{"compound": "ScAlTa2O8", "space_group": "P2, monoclinic", "method": "PBEsol", "hole mass (harmonic mean over directions) [m_e]": 1.908}
{"compound": "AlB3N4", "space_group": "Imm2, orthorhombic", "system": "pressurized to 1 GPa", "method": "GFN1-xTB (tight binding)", "remark": "doubtful", "hole mass (harmonic mean over directions) [m_e]": 1.333}
{"compound": "zinc blende tin monocarbide", "method": "r²SCAN", "hole mass (harmonic mean over directions) [m_e]": 0.185, "shear modulus (Hill average) [GPa]": 92.58, "Young's modulus (Hill average) [GPa]": 226.5, "elastic constant C11 [GPa]": 216.2, "elastic constant C12 [GPa]": 96.62}
{"compound": "SiO2 (silicon(IV) oxide)", "space_group": "Cc, monoclinic", "method": "PBEsol+D3(BJ)", "remark": "doubtful", "hole mass (harmonic mean over directions) [m_e]": 2.829}
{"compound": "Sr2Zr2OSe5", "space_group": "Amm2, orthorhombic", "method": "PBE", "hole mass (harmonic mean over directions) [m_e]": 0.360}
{"compound": "wurtzite InP", "space_group": "P63mc", "method": "GLLB-SC", "hole mass (harmonic mean over directions) [m_e]": 0.226, "lab value": "InP (P63mc): hole mass 0.81 m_e (nanostructure, along c, magneto-photoluminescence up to 29 T)"}
{"compound": "NaSnP", "space_group": "P63mc, hexagonal", "system": "+2% equibiaxial strain in (10-10)", "method": "AM05", "hole mass (harmonic mean over directions) [m_e]": 0.475, "energy relative to the unstrained cell [meV/atom]": 3.601, "mean in-plane stress, positive in tension [GPa]": 1.254}
{"compound": "Al2AsPO8", "space_group": "P222", "method": "LDA", "remark": "doubtful", "hole mass (harmonic mean over directions) [m_e]": 4.445}
{"compound": "perovskite barium metastannate", "method": "PBE", "remark": "doubtful", "hole mass (harmonic mean over directions) [m_e]": 0.995}
{"compound": "InGa2P3", "space_group": "P3m1", "system": "+1% biaxial strain in the (0001) plane", "method": "GLLB-SC", "hole mass (harmonic mean over directions) [m_e]": 0.242}
{"compound": "Zn3GeO4", "space_group": "R3m, rhombohedral", "system": "+1% equibiaxial strain in (0001)", "method": "LDA", "remark": "doubtful", "hole mass (harmonic mean over directions) [m_e]": 2.855}
{"compound": "In2NBr", "space_group": "R3m, rhombohedral", "system": "pressurized to 1 GPa", "method": "PBEsol", "remark": "doubtful", "hole mass (harmonic mean over directions) [m_e]": 0.984}
{"compound": "Zn2SnGeO6", "space_group": "R3, rhombohedral", "system": "+1.5% equibiaxial strain in (0001)", "method": "PBE", "hole mass (harmonic mean over directions) [m_e]": 2.809, "energy relative to the unstrained cell [meV/atom]": 5.227, "mean in-plane stress, positive in tension [GPa]": 5.201}
{"compound": "Sc2InGaO6", "space_group": "R3, rhombohedral", "system": "+0.5% equibiaxial strain in (0001)", "method": "LDA", "remark": "doubtful", "hole mass (harmonic mean over directions) [m_e]": 2.574}
{"compound": "Al3P2As", "space_group": "P3m1, trigonal", "method": "PBE", "hole mass (harmonic mean over directions) [m_e]": 0.311}
{"compound": "Mg4GeSiO8", "space_group": "P3m1, trigonal", "method": "GLLB-SC", "hole mass (harmonic mean over directions) [m_e]": 5.675}
{"compound": "SnSiO4", "space_group": "Pmma", "system": "at 1.5 GPa", "method": "PBE", "remark": "doubtful", "hole mass (harmonic mean over directions) [m_e]": 1.579}
{"compound": "α-gallium sesquioxide", "system": "+0.75% uniaxial strain parallel to [1-100]", "method": "LDA", "remark": "doubtful", "hole mass (harmonic mean over directions) [m_e]": 1.374}
{"compound": "ordered Si0.5Ge2.5N4", "space_group": "Pm, monoclinic", "system": "+2.4% uniaxial strain parallel to [010]", "method": "PBE", "remark": "doubtful", "hole mass (harmonic mean over directions) [m_e]": 1.335, "energy relative to the unstrained cell [meV/atom]": 7.758}
{"compound": "ordered Sn0.125Si0.875C", "space_group": "Cm, monoclinic", "system": "shear strain of +1.5% between the [001] and [010] directions", "method": "GFN1-xTB (tight binding)", "hole mass (harmonic mean over directions) [m_e]": 1.167, "energy relative to the unstrained cell [meV/atom]": 1.013, "shear stress [GPa]": 1.882}
{"compound": "KAuMnS2", "space_group": "I-4m2, tetragonal", "method": "PW91", "remark": "not the ground state", "hole mass (harmonic mean over directions) [m_e]": 1.629, "largest spin moment on one atom [μB]": 4.258}
{"compound": "ScInS3", "space_group": "Cm, monoclinic", "method": "PBE", "remark": "doubtful", "hole mass (harmonic mean over directions) [m_e]": 0.635}
{"compound": "GaCl2", "space_group": "Pnna", "method": "PBEsol", "remark": "doubtful", "hole mass (harmonic mean over directions) [m_e]": 2.640}
{"compound": "AsCl5 (arsenic(V) chloride)", "space_group": "P21/c, monoclinic", "method": "PBE+D3(BJ)", "remark": "doubtful", "hole mass (harmonic mean over directions) [m_e]": 3.743}
{"compound": "ordered ZnSe0.6Te0.4", "space_group": "Imm2, orthorhombic", "system": "+1% uniaxial strain parallel to [001]", "method": "PBEsol", "hole mass (harmonic mean over directions) [m_e]": 0.368, "energy relative to the unstrained cell [meV/atom]": 0.279, "uniaxial stress, positive in tension [GPa]": 0.467}
{"compound": "Cd3HgZn2Te6", "space_group": "P3m1, trigonal", "system": "pressurized to 3 GPa", "method": "BLYP", "hole mass (harmonic mean over directions) [m_e]": 0.175}
{"compound": "rock-salt MgS", "space_group": "Fm-3m", "method": "PBE+D3(BJ)", "hole mass (harmonic mean over directions) [m_e]": 0.500}
{"compound": "HfGeO4 (hafnium germanate)", "space_group": "P-4m2, tetragonal", "method": "LDA", "remark": "doubtful", "hole mass (harmonic mean over directions) [m_e]": 1.628}
{"compound": "ZnSnBr6", "system": "sheet, +4% biaxial strain in its plane", "method": "PW91", "remark": "doubtful", "hole mass (harmonic mean over directions) [m_e]": 8.698}
{"compound": "Na2Si2O5 (disodium disilicate)", "space_group": "P4/mmm, tetragonal", "method": "AM05", "remark": "doubtful", "hole mass (harmonic mean over directions) [m_e]": 1.126}
{"compound": "ordered Sc0.875In0.125N", "space_group": "Cmmm, orthorhombic", "method": "PW91", "remark": "doubtful: the gap is so narrow that the bands may be inverted", "hole mass (harmonic mean over directions) [m_e]": 0.384}
{"compound": "TeI2", "space_group": "P42/mnm", "method": "rSCAN", "hole mass (harmonic mean over directions) [m_e]": 0.842}